| formula | symmetry | system | observed | functional | remark | result |
|---|---|---|---|---|---|---|
| GeNi₄Si₃ | #146 | (11-20) plane strained biaxially by -1.5% | - | RPBE | - | electronic density of states near the Fermi level (within about 0.2 eV) 0.373 states/eV per atom; strain energy 4.151 meV per atom; average in-plane normal stress (+ tensile, − compressive) -3.486 GPa |
| Mo₂SSe₃Te₄W₂ | - | atomically thin sheet, biaxial in-plane strain ε = +0.5% | - | HSE06@PBE | doubtful | ionization potential 5.65 eV |
| MnPbSTe | #160 | - | - | MACE-MPA-0 (machine-learned potential) | not the ground state; doubtful: it relaxed to a cell whose proportions differ from the given one's by over 8% | min. optical phonon freq. at Γ (imag. as negative) 47.19 1/cm |
| Ag₂AuInPd | #160 | - | - | r²SCAN | - | mass density 11.75 g/cm^3; average distance from each atom to its closest neighbor 2.815 Å; lattice parameter a 3.028 Å; unit cell dimension c 33.85 Å; average Pd-site bond length (12 nearest neighbors) 2.908 Å |
| Ge4SSe3 | Pm | -3% biaxial strain in the (001) plane, other dimensions held | - | rev-vdW-DF2 | - | average distance from each atom to its closest neighbor 2.524 Å; min. Ge–1NN distance 2.440 Å; maximum first-shell Ge–neighbour separation r_max 2.609 Å |
| half-Heusler LuPtBi | F-43m | - | - | r²SCAN | - | electronic density of states near the Fermi level (within about 0.2 eV) 0.047 states/eV per atom |
| CuAlCl4 | P-42c | +0.5% uniaxial strain along [001] | unstrained CuAlCl4 (Pna21): volume 25.06 Å³/atom (293 K, diffraction) | GGA-PBEsol | - | V/N 24.0 Å³ per atom |
| HfO₆Zr₂ | #71 | - | - | SevenNet-l3i5 (machine-learned potential) | - | V/N 11.2 Å³ per atom |
| BaBi₂Mg₂ | #164 | uniaxial strain ε = +1.2% along [0001] | - | HSE06@PBE | - | calculated band gap 1.23 eV |
| CrNbSe₄ | #187 | - | - | rev-vdW-DF2 | doubtful | enthalpy of formation -0.65 eV/atom |
| CuNiRh₂ | #8 | uniaxial strain ε = +1.5% along [100] | - | r²SCAN | - | electronic density of states near the Fermi level (within about 0.2 eV) 1.371 states/eV per atom; average band velocity magnitude at EF 2.197 10⁵ m/s |
| CoPW | #62 | - | - | LDA | - | electronic density of states near the Fermi level (within about 0.4 eV) 0.607 states/eV per atom |
| Mo₂Nb | #69 | - | - | PET-OMat-S (machine-learned potential) | - | V/N 16.6 Å³ per atom |
| CuSn | #194 | constrained to the AuSn lattice | - | r²SCAN | without LO-TO splitting | highest-frequency Γ mode without LO–TO splitting 116 1/cm |
| Fe₃Ni₂ | #69 | +1% (001) biaxial strain, out-of-plane dimension fixed | - | rSCAN | - | calculated band gap 0.00 eV |
| CdSSeZn | #156 | - | Cd0.5Zn0.5S0.5Se0.5 (wurtzite, P63mc): band gap 2.43 eV (film, 300 K, optical transmission) | HSE06@PBE | - | calculated minimum direct band gap 1.438 eV |
| CGeSn₂ | #115 | under 4 GPa pressure | - | revPBE | - | electronic density of states near the Fermi level (within about 0.2 eV) 0.151 states/eV per atom; average band velocity magnitude at EF 3.830 10⁵ m/s |
| indium metaphosphate (InP₃O₉) | #9 | (001) plane strained biaxially by -1% | - | GGA-PBE | - | calculated minimum direct band gap 4.460 eV |
| BaO₆PbTi₂ | #25 | - | - | GGA-PBE | doubtful | hole effective mass (harmonic mean over directions) 0.911 m_e |
| FeSi-type RuSi | P213 | - | - | GGA-PBE | doubtful | K0 208 GPa |
| ScAlO3 | R3c | -3.6% uniaxial strain along [0001], other dimensions held | - | MS2 | - | calculated minimum direct band gap 5.274 eV |
| FeOSrTe | #63 | - | - | GGA-PBEsol | - | net spin moment 0.73 μB/atom |
| Ge₃Mo₂Si₅W₂ | #6 | uniaxial strain ε = +3% along [010] | - | GGA-PBEsol | - | lattice parameter a 4.573 Å; cell length b 4.722 Å; unit cell dimension c 7.916 Å; mass density 8.918 g/cm^3; average distance from each atom to its closest neighbor 2.595 Å; min. W–1NN distance 2.589 Å |
| MoSi₆W₂ | #12 | (010) plane strained biaxially by +1% | - | LDA+SOC | - | electronic density of states near the Fermi level (within about 0.2 eV) 0.096 states/eV per atom |